Calculated properties

r2SCAN predicts that tetragonal ZnFeMn2N (P4/mmm) has a ΔH_f of -0.3 eV/atom.
Ziman's formula (on r2SCAN's electron-phonon coupling, with PBEsol's spin-orbit correction) gives Th4N (Pm-3m) a temperature coefficient of resistivity (TCR) due to electron-phonon scattering at 300 K of 0.351 % per K.
BSE on r2SCAN gives rhombohedral DyOF a linear dichroism in F K-edge XAS of 1.00 Mb and an E_CBM − E_peak for the first F K-edge XANES peak (BSE) of 0.7 eV.
the Boltzmann equation for a metal (r2SCAN, scaled by Ziman's formula, with PBEsol's spin-orbit correction) predicts that orthorhombic Sn4NaTe5 (Immm) has a phonon contribution to the resistivity at 77 K from Ziman's formula with the r2SCAN functional and any spin-orbit coupling (SOC) correction of 26.55 μΩ-cm.
Meep, on r2SCAN with the gap of HSE06 gives SrGaTaO5 (C2/c) a polarization extinction ratio (PER) of the wire grid at 193 nm of 29.9 dB.
r2SCAN gives Y2Mn2O7 (Fd-3m) a maximum local magnetic moment of 2.58 Bohr magnetons, a saturation magnetic polarisation J_s of 0.58 T and an energy advantage of parallel spin alignment over the best alternative arrangement of 1 meV per magnetic atom. When it is measured, the saturation moment per atom is 0.4818 μB (powder, 5 K, magnetization versus field).
HSE06 gives monoclinic SnCdCu2SeS3 (Cm) a lattice thermal conductivity κ_a at 300 K (Boltzmann transport, HSE06 hybrid functional) of 5.87 W/m·K, a lattice thermal conductivity along the b axis at 300 K from the Boltzmann transport equation with HSE06 of 5.39 W/m·K, a phonon thermal conductivity along c at 300 K from Boltzmann transport calculations with the HSE06 hybrid functional of 5.28 W/m·K, a MFP below which phonons contribute 50% of κ_lat at 300 K (HSE06, BTE) of 193.5 nm, an average isotopically pure lattice thermal conductivity at 300 K (BTE, HSE06) of 5.46 W/m·K and a relative weight of the four-phonon channel in the scattering of phonons that carry heat, from HSE06-based Boltzmann transport at 300 K of 18.6 %.
HSE06, on the structure from r2SCANh, of the electrons alone, at long wavelengths gives Na2Ti6O13 (C2/m) a refractive index n (HSE06) of 2.076 and a birefringence Δn calculated with HSE06 of 0.231.
r2SCANh predicts that orthorhombic VNa3O4 (Pmn2_1) has a magnetic moment per atom of 0.0 μB/atom.
r2SCAN gives LaFeTeO6 (P-31c) a calculated bandgap of 1.8 eV.
HSE06 predicts that tetragonal VYO4 (I4_1/amd) (temperature: 300) has a phonon thermal conductivity along c at 300 K from Boltzmann transport calculations with the HSE06 hybrid functional of 11.37 W/m·K. Measurements on it find a thermal conductivity of 12.1 W/(m K) (along c, 295 K, quasi-one-dimensional flash method).
r2SCAN+U predicts that gamma-Ni2SiO4 has a mean free path at which the normalized cumulative κ_ph reaches 0.5 at 300 K in r²SCAN+U BTE calculations of 124.0 nm, a r2SCAN+U BTE 4ph share of heat-carrying phonon scattering at T = 300 K of 3.0 % and an enhancement of lattice thermal conductivity by isotopic purification at 300 K (r2SCAN+U) of 2.66 %.
r2SCAN gives La2MgMnO6 (P21/c) a band strength A of the most intense infrared absorption of 1059 km/mol per formula unit, a ΣI_IR/V (all modes) of 81.35 km/mol per Å³, a fraction of the total IR intensity in the strongest line of 11 % and a highest Γ-point phonon frequency without LO–TO splitting of 718 cm⁻¹.
r2SCANh gives NaCrO(AsO4) (C2/c) a calculated bandgap of 0.9 eV.
r2SCAN+U gives MnTeO3 (Pnma) a compression modulus of 86 GPa.
r2SCAN predicts that HfMn3 (P3m1) has a G-modulus of 83 GPa and a Young's modulus (Y) of 188 GPa.
r2SCAN, of the electrons alone, at long wavelengths gives orthorhombic Mg2BO3F (Pnma) a birefringence δ of 0.057 and a refractive index (RI) of 1.592.
r2SCAN predicts that trirutile MgBi2O6 has a LTC in the direction of easiest heat flow at 300 K from the phonon Boltzmann equation at the r2SCAN level of 13.92 W/m·K and a r2SCAN lattice thermal conductivity for 50 nm grains normalized to the bulk value at 300 K of 42.8 %.
r2SCAN gives monoclinic Sc5P2S4 (C2/m) a crystal density of 3.18 g/cm3, a decomposition energy (negative if stable) of 63 meV/atom, a crystal binding energy relative to isolated atoms of 5.49 eV/atom and a DOS at the Fermi level of 0.21 per eV per atom.
r2SCAN gives orthorhombic Rh2CaO4 (Pnma) a LTC in the direction of easiest heat flow at 300 K from the phonon Boltzmann equation at the r2SCAN level of 25.89 W/m·K.
phonons alone in r2SCAN, at 300 K gives monoclinic MoNb2Ti3 (C2/m) (spin-orbit: if heavy) an electron-phonon resistivity ρ_e-ph at T = 300 K of 70.80 μΩ-cm and an electronic mean free path ℓ at T = 300 K from r²SCAN, with any spin–orbit coupling correction included of 1.8 nm.
r2SCAN, harmonic gives ZrSiO4 (I41/amd) a lowest optical phonon frequency ω_opt(Γ) in r2SCAN (< 0 if imaginary) of 138 cm⁻¹, an ω_max(Γ) (r2SCAN, no LO-TO splitting) of 1011 cm⁻¹, a lowest cell-doubling phonon frequency (r2SCAN, negative if imaginary) of 101 cm⁻¹, a most negative vibrational frequency with the r2SCAN meta-GGA (0 if all frequencies are real) of 0 cm⁻¹, a max. phonon freq. (r2SCAN) of 1107 cm⁻¹ and an avg. phonon freq. (DFT, r2SCAN) of 477 cm⁻¹. Measurements on it find a highest zone-centre phonon of 1008 cm⁻¹ (zircon, tetragonal, Raman spectroscopy).
r2SCAN gives the (011) surface of BaNb2O6 (C2221) a surface energy of 0.9 J/m2.
r2SCAN gives the (105) surface of tetragonal Al2Pd3 (I4/mmm) a surface energy of 1.6 J/m2.
HSE06 predicts that triclinic ZnCaSi3O8 (P-1) has a lattice thermal conductivity (LTC) along the highest-LTC direction, HSE06-BTE, 300 K of 4.15 W/m·K.
r2SCAN with independent particles and HSE06's gap, where absorption reaches 1 per μm gives orthorhombic Y2SrO4 (Pnma) (remark: 0.66 eV above the gap) a photon energy at α = 1 × 10⁴ cm⁻¹ of 5.96 eV.
r2SCAN gives rhombohedral ZnYPO (R-3m) a volume per atom of 16 A^3/atom.
r2SCAN gives orthorhombic In4RhCa (Pmma) a product λ⟨ω²⟩ of EPC constant and mean square phonon frequency in r2SCAN, with any SOC correction of 36 meV² and a logarithmic average phonon frequency ω_log in r2SCAN, including any spin-orbit correction of 10.6 meV.
TASK gives monoclinic Sn4Sr3BaO12 (Pm) a calculated bandgap of 3.1 eV.
r2SCAN+rVV10 predicts that orthorhombic AlYO3 (Pnma) has a compression modulus of 213 GPa. Experimentally, it has a bulk modulus of 192 GPa.
r2SCAN predicts that the (100) surface of rock-salt YBi (Fm-3m) has a surface energy of 0.5 J/m2.
r2SCAN gives monoclinic ZnSiAsP (Cc) (temperature: 300) a LTC in the direction of easiest heat flow at 300 K from the phonon Boltzmann equation at the r2SCAN level of 24.22 W/m·K, an average LTC at 300 K excluding isotope scattering, from r2SCAN Boltzmann transport calculations of 23.05 W/m·K, a four-phonon contribution to the total scattering rate of heat-carrying phonons at 300 K (BTE, r2SCAN) of 6.1 %, a phonon mean-free-path at a normalised accumulated thermal conductivity of 0.5 at 300 K (Peierls–Boltzmann equation, r²SCAN) of 393.8 nm, a r2SCAN phonon thermal conductivity in the a direction at 300 K from Boltzmann transport theory of 22.60 W/m·K and a component of the lattice thermal conductivity tensor along b at 300 K (DFT-r2SCAN, BTE) of 20.96 W/m·K.